{"formula": "rhombohedral AgCrTe2 (silver chromium telluride)", "sg": "R3m, No. 160", "case": "(0001) in-plane biaxial strain of +2%", "xc": "SevenNet-l3i5 (machine-learned potential)", "remark": "without LO-TO splitting", "highest Γ-point phonon frequency [cm^-1]": 189}
{"formula": "monoclinic Pb6HgZnS8 (lead mercury zinc sulfide)", "sg": "P2/m, No. 10", "xc": "SevenNet-l3i5 (machine-learned potential)", "remark": "without LO-TO splitting", "highest Γ-point phonon frequency [cm^-1]": 412}
{"formula": "ZrSn3S8", "sg": "R-3m", "xc": "r2SCAN+D3(BJ)-ATM", "remark": "without LO-TO splitting", "highest Γ-point phonon frequency [cm^-1]": 337}
{"formula": "orthorhombic W2MoO9 (tungsten molybdenum oxide)", "sg": "Cmmm, No. 65", "xc": "PW91", "remark": "without LO-TO splitting", "highest Γ-point phonon frequency [cm^-1]": 989}
{"formula": "γ-lithium aluminium oxide", "xc": "PBEsol", "remark": "without LO-TO splitting", "highest Γ-point phonon frequency [cm^-1]": 830}
{"formula": "tetragonal lead(II) titanate", "case": "uniaxial strain ∥ [100]: +1.5%", "xc": "PBE", "remark": "without LO-TO splitting", "highest Γ-point phonon frequency [cm^-1]": 754, "expt.": "unstrained PbTiO3 (tetragonal perovskite, P4mm): highest zone-centre phonon 626.8 cm⁻¹ (ceramic, 300 K, unpolarised Raman)"}
{"formula": "hexagonal Al2InGaO6 (aluminum indium gallium oxide)", "sg": "P-6m2, No. 187", "xc": "SevenNet-0 (machine-learned potential)", "remark": "without LO-TO splitting", "highest Γ-point phonon frequency [cm^-1]": 813}
{"formula": "BaBiO2Cl", "sg": "Cmcm", "case": "+1% biaxial strain in the (001) plane", "xc": "LDA", "remark": "without LO-TO splitting", "highest Γ-point phonon frequency [cm^-1]": 560}
{"formula": "NbRu3O8", "sg": "R-3", "xc": "GFN1-xTB (tight binding)", "remark": "without LO-TO splitting", "highest Γ-point phonon frequency [cm^-1]": 454}
{"formula": "smithsonite (zinc(II) carbonate)", "sg": "R-3c, No. 167", "case": "uniaxial strain ∥ [0001]: -3.6%", "xc": "PBEsol", "remark": "without LO-TO splitting", "highest Γ-point phonon frequency [cm^-1]": 1412, "expt.": "unstrained ZnCO3 (R-3c): highest zone-centre phonon 1408 cm⁻¹ (powder, Raman)"}
{"formula": "cubic YTiO3 (yttrium titanium oxide)", "sg": "Pm-3m, No. 221", "xc": "PBE", "remark": "without LO-TO splitting", "highest Γ-point phonon frequency [cm^-1]": 669, "expt.": "YTiO3 (Pnma): highest zone-centre phonon 650 cm⁻¹ (single crystal, 80 K, polarized Raman scattering)"}
{"formula": "tetragonal aluminium thiophosphate (AlPS4)", "sg": "P-42c, No. 112", "case": "+3% equibiaxial strain in (001), other strain components zero", "xc": "rev-vdW-DF2", "remark": "without LO-TO splitting", "highest Γ-point phonon frequency [cm^-1]": 551}
{"formula": "hexagonal Al-In-Bi compound Al2InBi3", "sg": "P6/mmm, No. 191", "xc": "PET-OMat-S (machine-learned potential)", "remark": "without LO-TO splitting", "highest Γ-point phonon frequency [cm^-1]": 159}
{"formula": "hexagonal diamond elemental silicon", "sg": "P63/mmc, No. 194", "case": "uniaxial strain ∥ [0001]: +2.4%", "xc": "GFN1-xTB (tight binding)", "remark": "without LO-TO splitting", "highest Γ-point phonon frequency [cm^-1]": 431, "expt.": "unstrained Si (4-layer polytype, P63/mmc): highest zone-centre phonon 516 cm⁻¹ (powder, Raman at room temperature)"}
{"formula": "cubic lanthanum hexaboride (LaB6)", "sg": "Pm-3m, No. 221", "xc": "r2SCAN", "remark": "without LO-TO splitting", "highest Γ-point phonon frequency [cm^-1]": 1258, "expt.": "highest zone-centre phonon 1258 cm⁻¹ (single crystal, A1g mode, highest of the Raman-active modes, Raman scattering)"}
{"formula": "PbCd5S3Se3", "sg": "Cm", "xc": "SevenNet-0+D3(BJ) (machine-learned potential)", "remark": "without LO-TO splitting", "highest Γ-point phonon frequency [cm^-1]": 265}
{"formula": "w-aluminium nitride", "case": "using the GaN cell parameters", "xc": "PBEsol", "remark": "without LO-TO splitting", "highest Γ-point phonon frequency [cm^-1]": 651, "expt.": "AlN (F-43m): highest zone-centre phonon 646 cm⁻¹ (film, infrared spectroscopic ellipsometry)"}
{"formula": "orthorhombic Ba2YCo4O8 (barium yttrium cobalt oxide)", "sg": "Cmmm, No. 65", "xc": "MACE-MPA-0 (machine-learned potential)", "remark": "without LO-TO splitting", "highest Γ-point phonon frequency [cm^-1]": 504}
{"formula": "tetragonal Sr-Al compound SrAl4", "sg": "I4/mmm, No. 139", "xc": "PBEsol", "remark": "without LO-TO splitting", "highest Γ-point phonon frequency [cm^-1]": 372}
{"formula": "trigonal GeSiC2", "sg": "P3m1, No. 156", "xc": "PBE", "remark": "without LO-TO splitting", "highest Γ-point phonon frequency [cm^-1]": 780}
{"formula": "SnO", "sg": "Pmn21", "xc": "optB86b-vdW", "remark": "without LO-TO splitting", "highest Γ-point phonon frequency [cm^-1]": 472}
{"formula": "trigonal GaAlSb2 (gallium aluminum antimonide)", "sg": "P3m1, No. 156", "xc": "LDA", "remark": "without LO-TO splitting", "highest Γ-point phonon frequency [cm^-1]": 324}
{"formula": "tetragonal ZrTaC2 (zirconium tantalum carbide)", "sg": "P4/mmm, No. 123", "case": "applied [001]–[110] shear of +2.25%", "xc": "PET-OMAD-S (machine-learned potential)", "remark": "without LO-TO splitting", "highest Γ-point phonon frequency [cm^-1]": 642}
{"formula": "rhombohedral CdZn3S2Se2", "sg": "R3m, No. 160", "xc": "PBEsol", "remark": "without LO-TO splitting", "highest Γ-point phonon frequency [cm^-1]": 331}